Computed values

| crystal | space group | system | method | remark | result | expt. |
|---|---|---|---|---|---|---|
| Al1 Au2 Ca1 Ga1 | I-4m2 | - | PET-OMAD-S (machine-learned potential) | - | elastic constant C44 27.30 GPa; Poisson's ratio (Hill average) 0.391 | - |
| Mo2 N6 W1 | C222 | - | BEEF-vdW | - | transverse speed of sound in a polycrystal 2.190 km/s; elastic Debye temperature 267.6 K | - |
| Au1 In1 Sn2 | P4/mmm | - | DFT-r2SCAN | - | Drude plasma energy (mean over directions) 7.645 eV; Drude plasma energy (in the basal plane) 8.016 eV; Drude plasma energy (along c) 6.843 eV; resistivity times mean free path, ρλ (mean over directions) 10.28 10⁻¹⁶ Ω m²; resistivity times mean free path, ρλ (in the basal plane) 9.704 10⁻¹⁶ Ω m²; resistivity times mean free path, ρλ (along c) 11.65 10⁻¹⁶ Ω m² | - |
| Mg2Cd2ZnTe5 | R3m | +3.38% shear strain between [0001] and [1-100] | DFT-PBEsol | - | mean distance to the nearest neighbour 2.740 Å; shortest distance from Mg to its first shell of neighbours 2.766 Å; longest distance from Mg to its first shell of neighbours 2.798 Å | - |
| Mg2Pd3Sb | P-3m1 | +1.2% biaxial strain in the (0001) plane | DFT-PBEsol | - | density of states within about 0.2 eV of the Fermi level 0.346 states/eV per atom; mean in-plane stress, positive in tension 2.576 GPa | - |
| Ge1 Mo1 Ni1 | P-6m2 | - | DFT-HSE06 | - | elastic constant C13 140.5 GPa; elastic constant C33 382.1 GPa; elastic constant C44 100.0 GPa; Poisson's ratio (Hill average) 0.348; longitudinal speed of sound in a polycrystal 5.923 km/s; transverse speed of sound in a polycrystal 2.861 km/s | - |
| AlIn3Si2S2 | C2 | - | DFT-r2SCAN | - | hole mass (harmonic mean over directions) 0.321 m_e; highest zone-centre vibration of the computed cell 437.9 cm⁻¹; energy of mixing from Al2SiS and In2SiS in the I-42d structure -8.715 meV/atom | - |
| hexagonal lanthanum oxide | P-3m1 | uniaxial strain ε = -1.5% along [11-20] | PET-OMAD-S (machine-learned potential) | doubtful: it relaxed to a cell whose proportions differ from the given one's by over 8% | energy relative to the unstrained cell 2.836 meV/atom; uniaxial stress, positive in tension -3.213 GPa | - |
| In1 Lu2 Mg2 Y1 | P3m1 | - | r2SCAN+D3(BJ)-ATM | - | volume 25.3 Å³ per atom | - |
| Ba1 Ca1 Se2 | P6_3/mmc | - | HISS | - | calculated band gap 2.95 eV | - |
| Ba1 F6 W1 | Fm-3m | uniaxial strain ε = +1% along [001] | DFT-PBEsol | - | volume 23.3 Å³ per atom | - |
| Br2 Cs2 I4 Na1 Rh1 | C2/m | - | DFT-r2SCAN | - | lowest optical phonon at the zone centre (negative if imaginary) 23.00 cm⁻¹; mean electronic relative permittivity 3.682; long-wavelength refractive index (mean over directions) 1.919 | - |
| Cd3 Te4 Zn1 | R3m | - | SevenNet-0 (machine-learned potential) | without LO-TO splitting | highest zone-center phonon 157 cm⁻¹ | - |
| Al2 Fe3 Sn1 | P-3m1 | - | DFT (LDA) | - | density of states within about 0.2 eV of the Fermi level 0.992 states/eV per atom; spin polarisation near the Fermi level -59.09 %; largest spin moment on one atom 0.512 μB | - |
| PdP2 | C2/c | - | GW (G0W0@r2SCAN) | - | calculated band gap 0.63 eV | band gap = 0.65 eV |
| Cl5 F3 Ni2 | Cm | lattice parameters set to Pd2Cl5F3 values | DFT-PBEsol | doubtful | spin polarisation near the Fermi level 43.37 % | - |
| Ag1 Cs3 Te1 | P6_3/m | uniaxial strain ε = -1% along [0001] | DFT (LDA) | - | volume 43.3 Å³ per atom | - |
| Cd1 Hg4 Mg2 S7 | R3m | +1.5% equibiaxial strain in (0001), other strain components zero | DFT-HSE06 | - | calculated band gap 1.05 eV | - |
| Al2 Bi3 Ga2 Sb1 | C2 | - | DFT-r2SCAN | - | density 6.229 g/cm³; mean distance to the nearest neighbour 2.705 Å; lattice constant a 14.11 Å; lattice constant b 6.309 Å; lattice constant c 6.308 Å; β of the conventional cell 116.5 ° | - |
| Cu2CrScO4 | C2/m | - | DFT-r2SCAN | doubtful | electron effective mass 1.37 electron masses | - |
| MgNb2O6 | Pbcn | - | DFT-PBEsol | - | formation energy -2.80 eV per atom | formation enthalpy = -2576 kJ/mol (powder, DSC heat of reaction of MgO with Nb2O5) |
| Al2B3N5 | I-4m2 | -1% biaxial strain in the (100) plane | DFT-PBEsol | without LO-TO splitting | highest zone-center phonon 1135 cm⁻¹ | - |
| Bi2 Ga1 In1 | I-42d | - | rev-vdW-DF2 | doubtful: it includes the strain energy of another functional's geometry | formation energy 0.07 eV per atom | - |
| Cu2 Sc3 Zr1 | P4/mmm | - | DFT-PBEsol | - | elastic constant C33 129.2 GPa; elastic constant C44 55.87 GPa; Poisson's ratio (Hill average) 0.285; longitudinal speed of sound in a polycrystal 5.274 km/s; transverse speed of sound in a polycrystal 2.890 km/s; elastic Debye temperature 362.4 K | - |